Crystal & Symmetry & System & expt. & Theory & Remark & Result \\
\hline
trigonal Sc$_3$GaO$_6$ & No. 164 & constrained to the Sc$_3$InO$_6$ lattice & - & revM11 & - & calculated lowest direct bandgap 9.138 eV \\
trigonal CPb$_3$ & No. 156 & - & - & GAM & - & E$_f$ 0.92 eV per atom \\
tetragonal InSn & No. 123 & +2% uniaxial strain parallel to [100] & unstrained InSn (phase not stated): band gap = 0 eV (a metal, no gap) & HSE06 & - & calculated band gap 0.00 eV \\
C40 VSi$_2$ & No. 180 & (11$\bar{2}$0) plane strained biaxially by +2%, remaining dimensions unchanged & - & SCAN & - & near-Fermi-level density of states (DOS, window half-width ≈ 0.2 eV) 0.564 states/eV per atom; total energy per atom referenced to zero strain 15.65 meV/atom; average in-plane stress (tensile positive) 9.390 GPa \\
triclinic SiGeN$_2$O & No. 1 & - & - & HSE06+BSE & - & index of refraction n at a wavelength of 589 nm accounting for electron-hole attraction 2.014 \\
tetragonal RuSn$_2$ & No. 140 & - & volume = 19.37 Å³/atom (diffraction) & r2SCAN+SOC & - & mean atomic volume 19.6 Å3/atom \\
SrAg5 & F-43m & at 0.5 GPa & SrAg5 (P6/mmm) at ambient pressure: volume = 21.47 Å³/atom (diffraction) & HSE06 & - & mean atomic volume 21.4 Å3/atom \\
SrPbAlNbO6 & F-43m & - & - & LAK & - & calculated band gap 3.38 eV \\
orthorhombic ZrTa$_2$NbB$_4$ & No. 25 & - & - & LDA & doubtful: it includes the strain energy of another functional's geometry & E$_f$ -0.81 eV per atom \\
tetragonal CuInI$_4$ & No. 82 & - & - & r2SCAN+D3(BJ) & - & calculated lowest direct bandgap 1.599 eV \\
orthorhombic Ga$_3$AlP$_2$Sb$_2$ & No. 35 & +3% uniaxial strain parallel to [001] & - & PBEsol & - & total energy per atom referenced to zero strain 4.966 meV/atom; uniaxial stress (tension positive) 2.301 GPa \\
cubic Li$_2$AgSn & No. 225 & - & - & rev-vdW-DF2 & - & E$_f$ -0.30 eV per atom \\
tetragonal Al$_2$Se$_5$ & No. 87 & +2% uniaxial strain parallel to [100] & - & PET-MAD-S 1.6 (machine-learned potential) & - & mean atomic volume 25.8 Å3/atom \\
tetragonal TiPtNiZn & No. 119 & - & - & vdW-DF-cx & - & E$_f$ -0.67 eV per atom \\
monoclinic Be$_2$HgZnSe$_4$ & No. 8 & - & - & r2SCAN & without LO-TO splitting & highest Γ-point phonon frequency 511 1/cm \\
tetragonal Ba$_2$SrZn & No. 123 & - & - & WC & - & near-Fermi-level density of states (DOS, window half-width ≈ 0.2 eV) 1.157 states/eV per atom; average band velocity magnitude at E$_F$ 2.906 10⁵ m/s \\